{"formula": "zinc-blende CdS", "case": "uniaxial strain ε = +2% along [001]", "xc": "Stillinger-Weber (force field)", "volume [Å³ per atom]": 25.1, "measured": "unstrained CdS (F-43m): volume 24.81 Å³/atom (diffraction)"}
{"formula": "ZnSiO3", "sg": "#155", "xc": "MACE-MPA-0 (machine-learned potential)", "remark": "without LO-TO splitting", "highest zone-center phonon [cm⁻¹]": 784}
{"formula": "PbHgSe2", "case": "atomically thin sheet, both in-plane lattice constants changed by +0.75%", "xc": "PET-MAD-S 1.6 (machine-learned potential)", "lowest optical phonon at the zone centre (negative if imaginary) [cm⁻¹]": 11.79}
{"formula": "Ho5Ni2Sb", "sg": "I4/mcm", "xc": "PBE", "lattice constant a [Å]": 7.596, "lattice constant c [Å]": 13.27, "measured": "a = 7.579, c = 13.286 Å"}
{"formula": "Sc4GeO8", "sg": "#12", "xc": "r²SCAN", "volume [Å³ per atom]": 12.0}
{"formula": "ordered BaSe0.75S0.25", "sg": "#221", "xc": "PBE", "Poisson's ratio (Hill average)": 0.254, "longitudinal speed of sound in a polycrystal [km/s]": 3.752, "transverse speed of sound in a polycrystal [km/s]": 2.155, "elastic Debye temperature [K]": 215.8}
{"formula": "FeBr2", "case": "atomically thin sheet, cell parameters taken from CuBr2", "xc": "PBE", "spin polarisation near the Fermi level [%]": -98.75, "largest spin moment on one atom [μB]": 3.444}
{"formula": "CdCoO3", "sg": "P4/mmm", "case": "at 8 GPa", "xc": "PBEsol", "magnetic moment [μB per atom]": 0.47}
{"formula": "Hf2NSe", "sg": "#25", "case": "cell parameters taken from Hf2NS", "xc": "MS2", "density of states within about 0.2 eV of the Fermi level [states/eV per atom]": 0.453, "mean Fermi velocity [10⁵ m/s]": 4.027}
{"formula": "cubic CsSnBr3", "xc": "HSE06", "theoretical band gap [eV]": 0.92}
{"formula": "α-Si3N4", "sg": "#159", "case": "uniaxial strain ε = +1.6% along [11-20]", "xc": "PBE", "lattice constant a [Å]": 7.838, "lattice constant c [Å]": 5.661, "density [g/cm³]": 3.063, "mean distance to the nearest neighbour [Å]": 1.748, "shortest distance from N to its first shell of neighbours [Å]": 1.739, "longest distance from N to its first shell of neighbours [Å]": 1.771, "measured": "unstrained Si3N4 (α, P31c): a = 7.76, c = 5.62 Å, density 3.2 g/cm³ (ceramic, hot pressed)"}
{"formula": "VNbO4", "sg": "#65", "xc": "PBE", "density of states within about 0.2 eV of the Fermi level [states/eV per atom]": 0.557, "spin polarisation near the Fermi level [%]": 84.49, "largest spin moment on one atom [μB]": 1.597}
{"formula": "rock-salt ScN", "sg": "Fm-3m", "xc": "PBEsol", "Poisson's ratio (Hill average)": 0.191, "longitudinal speed of sound in a polycrystal [km/s]": 9.978, "transverse speed of sound in a polycrystal [km/s]": 6.165, "elastic Debye temperature [K]": 905.2, "measured": "Debye temperature 721 K"}
{"formula": "Ge3Si2C3", "sg": "#38", "xc": "PBE", "volume [Å³ per atom]": 14.7}
{"formula": "antiperovskite Ca3NBi", "sg": "Pm-3m", "xc": "r²SCAN", "density [g/cm³]": 4.860, "mean distance to the nearest neighbour [Å]": 2.650, "lattice constant a [Å]": 4.895, "mean distance from the Ca site to its 2 nearest neighbours [Å]": 2.447, "measured": "a = 4.888 Å (cubic Pm3m anti-perovskite, 305 K)"}
{"formula": "Ti2ZrTaSi4", "sg": "#6", "xc": "PBE", "mean distance from the Ta site to its 7 nearest neighbours [Å]": 2.711}
{"formula": "BN", "sg": "#42", "case": "(010) in-plane biaxial strain of +1.5%", "xc": "GFN1-xTB (tight binding)", "theoretical band gap [eV]": 3.67, "measured": "unstrained BN (hexagonal, P63/mmc): band gap 5.96 eV (indirect)"}
{"formula": "Hf2SnC MAX phase", "sg": "P63/mmc", "xc": "PBE", "formation energy [eV per atom]": -0.79}
{"formula": "cubic perovskite CaVO3", "case": "under an applied pressure of 12 GPa", "xc": "PBE", "density of states within about 0.2 eV of the Fermi level [states/eV per atom]": 0.296, "spin polarisation near the Fermi level [%]": 13.59}
{"formula": "Mn2FeCo3Ni6", "sg": "#25", "case": "(001) in-plane biaxial strain of +1.6%", "xc": "PBE", "longest distance from Mn to its first shell of neighbours [Å]": 2.549, "strain normal to the (001) plane [%]": -1.746}
{"formula": "HfTi2VO8", "sg": "#3", "case": "uniaxial strain ε = +1% along [010]", "xc": "LDA", "magnetic moment [μB per atom]": 0.08}
{"formula": "Cd4S2SeTe", "sg": "Cm", "case": "-1% biaxial strain in the (001) plane", "xc": "r²SCAN", "longest distance from Se to its first shell of neighbours [Å]": 2.689, "strain normal to the (001) plane [%]": 1.184}
{"formula": "CuAl", "sg": "#221", "case": "cell parameters taken from NiAl", "xc": "AM05", "remark": "without LO-TO splitting", "highest zone-center phonon [cm⁻¹]": 313}
{"formula": "PbAl2SnO6", "sg": "R32", "case": "at 7.5 GPa", "xc": "PBEsol", "lattice constant a [Å]": 5.234, "lattice constant c [Å]": 12.89, "density [g/cm³]": 7.748, "mean distance to the nearest neighbour [Å]": 1.952, "mean distance from the Pb site to its 12 nearest neighbours [Å]": 2.653}
{"formula": "SnPt2S6", "case": "atomically thin sheet", "xc": "LDA", "remark": "doubtful: it includes the strain energy of another functional's geometry", "formation energy [eV per atom]": -0.49}
{"formula": "ordered Ge0.1Si0.9", "sg": "#119", "xc": "PBEsol", "density [g/cm³]": 2.662, "mean distance to the nearest neighbour [Å]": 2.359, "lattice constant a [Å]": 3.859, "lattice constant c [Å]": 27.27, "mean distance from the Ge site to its 4 nearest neighbours [Å]": 2.386}
{"formula": "TaMo", "sg": "#221", "case": "cell parameters taken from WMo", "xc": "PBE", "elastic constant C44 [GPa]": 84.59, "Poisson's ratio (Hill average)": 0.342, "longitudinal speed of sound in a polycrystal [km/s]": 5.403, "transverse speed of sound in a polycrystal [km/s]": 2.649, "elastic Debye temperature [K]": 351.7}
{"formula": "Sr2NCl", "sg": "#166", "case": "(0001) biaxial strain, ε_∥ = -4.5%, ε_⊥ = 0", "xc": "HSE06@PBE", "theoretical band gap [eV]": 2.95}
{"formula": "WO3", "sg": "Pm-3m", "case": "-0.75% biaxial strain in the (001) plane", "xc": "PBE", "remark": "without LO-TO splitting", "highest zone-center phonon [cm⁻¹]": 576}
{"formula": "YIn3N4", "sg": "#65", "case": "(100) in-plane biaxial strain of +1.5%", "xc": "PBE", "longest distance from N to its first shell of neighbours [Å]": 2.443, "strain normal to the (100) plane [%]": -0.939}
{"formula": "ordered SnSe0.25Te0.75", "sg": "#123", "xc": "PBEsol", "bulk modulus [GPa]": 49}
{"formula": "Ga2BAl3N6", "sg": "P31m", "case": "+2% biaxial strain in the (0001) plane", "xc": "PBEsol", "hole mass (harmonic mean over directions) [m_e]": 0.630, "energy relative to the unstrained cell [meV/atom]": 11.43, "mean in-plane stress, positive in tension [GPa]": 9.183}